CaKSb (F-43m, no. 216)
functional: r2SCAN
D_calc: 2.85 g/cc
signed distance to the hull of all other phases (positive above): 144 meV atom⁻¹
atomisation energy per atom: 2.67 eV per atom

KMn2O(BO3) (C2)
functional: r2SCAN+U
D_calc: 2.98 g/cc
signed distance to the hull of all other phases (positive above): 107 meV atom⁻¹

Mn2GeO4 (I-42m, no. 121)
functional: r2SCAN+U
D_calc: 4.03 g/cc
lab value: Mn2GeO4 (δ, Sr2PbO4 type, Pbam): density = 5.69 g/cm³ (powder, X-ray density)

Ru3TmB2 (P6/mmm, no. 191)
functional: r2SCAN
D_calc: 10.59 g/cc
signed distance to the hull of all other phases (positive above): 22 meV atom⁻¹
D(EF): 0.60 per eV per atom

ScBiF6 (Fm-3m, no. 225)
functional: PBE
average volume per atom: 20.1 Å³ per atom

FeCoP3Se (P-1)
functional: r2SCAN
magnetic moment: 0.00 μ_B/atom

GaSc2N3 (Cmc2_1, no. 36)
functional: r2SCAN
D_calc: 4.41 g/cc
atomisation energy per atom: 5.68 eV per atom

Al3TlTe5 (Cmcm, no. 63)
functional: r2SCAN+rVV10
formation energy per atom: -0.49 eV per atom

AlFeRu2 (Fm-3m, no. 225)
functional: r2SCAN+rVV10
highest magnetic moment on any atom: 3.10 Bohr magnetons
μ0M: 0.00 T
abs(P(EF)): 0.0 %
min(E_non-FM) − EFM: -51 meV per magnetic atom

Si2O3Cl2 (I2_13, no. 199)
functional: r2SCAN
average volume per atom: 22.3 Å³ per atom
lab value: Si2O3Cl2 (R-3): volume = 20.34 Å³/atom (291 K, diffraction)

RbK4Cl5 (P4/m)
functional: r2SCAN+rVV10
D_calc: 2.61 g/cc
signed distance to the hull of all other phases (positive above): 27 meV atom⁻¹
atomisation energy per atom: 3.37 eV per atom

BiTl5O4 (P1, no. 1), nonmagnetic calculation
functional: r2SCAN
formation energy per atom: -0.78 eV per atom

NiRbO2 (Pna2_1, no. 33)
functional: r2SCANh
average volume per atom: 16.1 Å³ per atom

Ba2ScO3I (P4/nmm)
functional: r2SCAN+rVV10
average volume per atom: 21.3 Å³ per atom

CrMoCN (R3m, no. 160)
functional: r2SCAN
formation energy per atom: -0.39 eV per atom

TlC19F5 (P3, no. 143)
functional: r2SCAN+rVV10
formation energy per atom: -0.53 eV per atom

Mn2Sr2SbAs3 (Imm2, no. 44)
functional: r2SCAN+rVV10
highest magnetic moment on any atom: 3.93 Bohr magnetons
min(E_non-FM) − EFM: -449.9 meV per magnetic atom

cubic MnCsF3 (Pm-3m, no. 221)
functional: r2SCAN
magnetic moment: 0.00 μ_B/atom

ilmenite NbLiO3
functional: r2SCAN
D_calc: 4.41 g/cc
atomisation energy per atom: 6.07 eV per atom
lab value: NbLiO3 (trigonal 3m, R3c): density = 4.64 g/cm³ (single crystal)

SnPtLu (P-62m, no. 189)
functional: r2SCAN
magnetic moment: 0.00 μ_B/atom

Mn3N4 (Fd-3m)
functional: r2SCAN
magnetic moment: 1.29 μ_B/atom

BiYEu (I4/mmm, no. 139)
functional: r2SCAN+rVV10
average volume per atom: 32.7 Å³ per atom

BaB2S4 (Cc, no. 9), start: r²SCAN
functional: GW (G0W0@r2SCAN)
computed bandgap energy: 4.39 eV

PoO2 (Fm-3m, no. 225)
functional: r2SCAN
D_calc: 9.87 g/cc
atomisation energy per atom: 3.63 eV per atom
lab value: density = 8.9 g/cm³

Rb2PbMgF6 (Fm-3m)
functional: HSE06
average volume per atom: 17.4 Å³ per atom

TcF6 (R-3m)
functional: r2SCAN+rVV10
D_calc: 2.89 g/cc
signed distance to the hull of all other phases (positive above): 42 meV atom⁻¹
atomisation energy per atom: 3.85 eV per atom
lab value: TcF6 (cubic, Im-3m): density = 3 g/cm³ (298 K)

In3Cs2Sb3Te (Cm, no. 8)
functional: r2SCAN+rVV10
D_calc: 5.22 g/cc
signed distance to the hull of all other phases (positive above): 34 meV atom⁻¹
atomisation energy per atom: 2.80 eV per atom

cubic Laves phase Co2Lu, (111) surface plane
functional: r2SCAN
surface energy per unit area: 1.75 J/m2

GaCuMn (P6_3/mmc, no. 194)
functional: r2SCAN
G-modulus: 67 GPa
modulus of elasticity: 168 GPa

UCsOCl4 (P4/mcc, no. 124)
functional: r2SCAN
G-modulus: 9 GPa
modulus of elasticity: 24 GPa

MgLa2Si2 (P4/mbm, no. 127)
functional: PBE
D_calc: 4.70 g/cc
signed distance to the hull of all other phases (positive above): -61 meV atom⁻¹
atomisation energy per atom: 4.48 eV per atom
D(EF): 0.43 per eV per atom

LaAgAs2 (Imm2)
functional: r2SCAN+rVV10
magnetic moment: 0.00 μ_B/atom